First-principles data

Experimentally, Ag3Sb (phase not stated) has a band gap of 0 eV (metallic, no gap). SCAN predicts that Ag3Sb (No. 25) has a calculated bandgap energy of 0.00 eV.

PW91 gives GaInN2 (No. 156) (remark: doubtful: it includes the strain energy of another functional's geometry) an E_form of -0.13 eV atom⁻¹.

GGA-PBE predicts that PbRbI2Br (No. 123) (pressure: 2 GPa) has a directionally averaged hole effective mass (harmonic mean) of 0.109 m_0.

GGA-PBE predicts that AuTe2I (No. 51) (ε_biax = -2% in the (001) plane) has an energy difference ΔE with respect to the unstrained lattice of 3.945 meV/atom and an average of the two in-plane principal stresses (tension taken as positive) of -0.984 GPa.

r²SCAN predicts that TiSiO4 (No. 12) (uniaxial strain ∥ [010]: +3%) has a first-shell Ti bond distance (max.) of 1.959 angstrom and a mean lateral strain ε_lat of -0.757 %.

MACE-MPA-0 (machine-learned potential) gives Sr2TiSnO6 (P4/mmm) (+0.5% uniaxial strain along [100]) a mean atomic volume of 13.0 Å³ per atom.

DFT-LDA gives AlGa2ScSe6 (No. 146) a me* of 0.32 m_0.

revTPSS predicts that GaNiO3 (R-3) (remark: not the ground state; doubtful: the run may have ended in a false, metastable or unconverged electronic or spin state) has a density of states N(E) averaged over approximately EF ± 0.2 eV of 0.697 states/eV per atom and a maximum local spin moment of 0.825 μB.

DFT-LDA predicts that AlNb6P (No. 200) has an E_form of -0.35 eV atom⁻¹.

Measurements on SnSe2 (P-3m1) find a band gap of 0.97 eV (CdI2 type, single crystal, 300 K, indirect, forbidden transitions, optical absorption edge). B3LYP predicts that CdI2-type SnSe2 has a calculated bandgap energy of 1.38 eV.

GGA-PBEsol predicts that Au4La3 (No. 148) has a mean atomic volume of 24.7 Å³ per atom.

revPBE gives HfNbO4 (P-4m2) (at 15 GPa) a density of states N(E) averaged over approximately EF ± 0.2 eV of 0.660 states/eV per atom.

In the lab, unstrained SiC (F-43m) shows a volume of 10.35 Å³/atom (diffraction). RPBE predicts that 3C-SiC (ε_biax = +3% in the (111) plane) has a mean atomic volume of 11.2 Å³ per atom.

In experiments on ZnO (P63mc), the highest zone-centre phonon is 552 cm⁻¹ (the silent B1 mode, at 10 K, by inelastic neutron scattering, on a single crystal). PET-MAD-S 1.6 (machine-learned potential) predicts that wurtzite ZnO (No. 186) (ε_biax = -3% in the (0001) plane) (remark: without LO-TO splitting) has a top zone-centre optical mode of 573 1/cm.

PET-OMat-S (machine-learned potential) predicts that Ni7Hf4Ge6 (No. 229) has a polycrystalline longitudinal sound velocity of 4.703 km s⁻¹, a vt (polycrystal) of 2.275 km s⁻¹ and a Debye temperature ΘD from the average sound velocity of 312.2 K.

BLYP+D4 gives cubic perovskite AlLaO3 (ε_biax = +2.25% in the (001) plane) an energy difference ΔE with respect to the unstrained lattice of 11.80 meV/atom and an average of the two in-plane principal stresses (tension taken as positive) of 7.362 GPa.